DFT results

1. orthorhombic SiO2 (Pna2_1): PBEsol mean atomic volume 15.2 Å3/atom; vs lab value: SiO2 (P3221): volume = 12.56 Å³/atom (298 K, diffraction)
2. cinnabar-type HgSe, -0.5% biaxial strain in the (0001) plane: PBE0@PBE calculated VBM–CBM gap 1.61 eV; vs lab value: unstrained HgSe (F-43m): band gap = 0.0 eV (zero-gap material)
3. monoclinic Ag-Cu-Sn compound Ag2CuSn (C2/m), at 0.5 GPa: PBE+D3(BJ) calculated VBM–CBM gap 0.00 eV
4. rhombohedral strontium aluminum lead oxide (SrAl2PbO6) (R32): MACE-MPA-0 (machine-learned potential) (remark: without LO-TO splitting) top zone-centre optical mode 678 cm-1